Simulation summary

Formula & Space group & Case & Method & B0 [GPa] & observed \\
\hline
Ni4Pd4PtFe3 & Pmm2, no. 25 & - & EAM (force field) & 170 & - \\
rhodium aluminide & Pm-3m, no. 221 & in the unit cell of RhIn & DFT (PBEsol) & 67 & - \\
GeSSe & P3m1, no. 156 & - & r2SCAN+rVV10 & 39 & - \\
germanium selenide & P6_3/mmc, no. 194 & - & rev-vdW-DF2 & 56 & GeSe (Pnma): bulk modulus = 37.9 GPa \\
silicon carbide & P3m1, no. 156 & - & GFN1-xTB (tight binding) & 204 & SiC (zinc-blende (B3, 3C), F-43m): bulk modulus = 228 GPa (powder, 300 K, in situ synchrotron XRD) \\
Al3GaIn2N6 & Cm, no. 8 & - & SevenNet-0 (machine-learned potential) & 170 & - \\
AgLi2H3 & C2/m, no. 12 & - & SevenNet-0+D3(BJ) (machine-learned potential) & 69 & - \\
orthorhombic tridymite (silica) & C222_1, no. 20 & - & non-SCC DFTB (tight binding) & 19 & SiO2 (amorphous, fused quartz): bulk modulus = 36.5 GPa \\
PtSn3S7Se & R3m, no. 160 & - & DFT (PBEsol) & 42 & - \\
Al2Ga6NAs7 & P3m1, no. 156 & - & GFN1-xTB (tight binding) & 62 & - \\
Ge2S3Se & P3m1, no. 156 & in the unit cell of Sn2S3Se & PBE+D3(BJ) & 13 & - \\
Al2RhLi & Fm-3m, no. 225 & - & DFT (PBEsol) & 127 & - \\
Zn2CdMgSe4 & Pm, no. 6 & - & DFT (PBEsol) & 56 & - \\
Zr2SnBaO6 & Pmm2, no. 25 & - & SevenNet-l3i5 (machine-learned potential) & 112 & - \\
NiNbSi & F-43m, no. 216 & - & AM05 & 192 & - \\
FeNbP & F-43m, no. 216 & - & DFT (r2SCAN) & 224 & - \\